Calculated properties

[r2SCAN+rVV10] K2PdBi2 in Cmcm: shear modulus = 11 GPa, Young's modulus = 27 GPa
[DFT-HSE06] ilmenite AgSbO3 in R-3: calculated least direct gap = 1.85 eV [experiment: AgSbO3 (Fd-3m): band gap 2.3 eV (powder, spectroscopic ellipsometry)]
[DFT-r2SCAN] Sc12Ni6In in Im-3: formation energy = -0.38 eV/atom
[an independent-particle absorption spectrum (r2SCAN, shifted to HSE06's gap)] ilmenite-type SnCaO3: calculated height of the onset of absorption above the band gap = 0.28 eV, birefringence at 589 nm = 0.040, refractive index at 589 nm = 1.87
[DFT-r2SCAN] Er2Ni2In in P4/mbm: volume = 19.1 Å³/atom
[r2SCAN with spin-orbit coupling, by independent particles and with the shift to HSE06's gap] Li2PbHfF8 in I-4, gap: HSE06, wavelength: 589, thickness: 500: spread of the onset of absorption between polarisations with spin-orbit coupling = 0.00 eV, absorption coefficient at 589 nm with spin-orbit coupling = 0 per μm, limiting solar efficiency of a film 500 nm thick with spin-orbit coupling = 0.0 %, electronic permittivity by independent particles with spin-orbit coupling = 2.61, Abbe number with spin-orbit coupling = 51.6
[an index that was given by hand] Bi2O2Te in I4/mmm, gap: HSE06, wavelength: 365, period: 100, width: 30, height: 150 (remark: with an index that was given by hand): wire-grid extinction ratio at 365 nm = 30.3 dB, wire-grid transmittance at 365 nm = 65 %, film's refractive index n at 365 nm = 2.86, film's extinction coefficient k at 365 nm = 2.27
[DFT-HSE06] MgP2 in Pna21: calculated band gap = 2.03 eV
[Boltzmann equation in the hybrid HSE06, with Lu's mass set to 88.9] InLuO3 in R-3, temperature: 300, mass of: Lu, mass: 88.9: share of the lattice thermal conductivity that is tunnelling between modes at 300 K by the Boltzmann equation in HSE06, with one element's mass changed = 2.73 %, share of the heat-carrying phonons' scattering that is by four-phonon collisions at 300 K by the Boltzmann equation in HSE06, with one element's mass changed = 3.8 %, free path beyond which half of the heat is carried at 300 K by the Boltzmann equation in HSE06, with one element's mass changed = 90.8 nm, lattice thermal conductivity along a at 300 K by the Boltzmann equation in HSE06, with one element's mass changed = 12.68 W/(m K), lattice thermal conductivity along b at 300 K by the Boltzmann equation in HSE06, with one element's mass changed = 12.68 W/(m K), lattice thermal conductivity along c at 300 K by the Boltzmann equation in HSE06, with one element's mass changed = 12.33 W/(m K)
[a learned potential, at 300 K with vibrations, on a structure that the potential relaxed and DFT didn't] ZrSc3LaSe8 in R-3m: volume at 300 K with vibrations by a learned potential = 27.14 Å³ per atom
[DFT-HSE06] In4BaSe7 in Pmn21: calculated band gap = 2.07 eV
[DFT-HSE06] InMg2SbO6 in R3: calculated least direct gap = 4.16 eV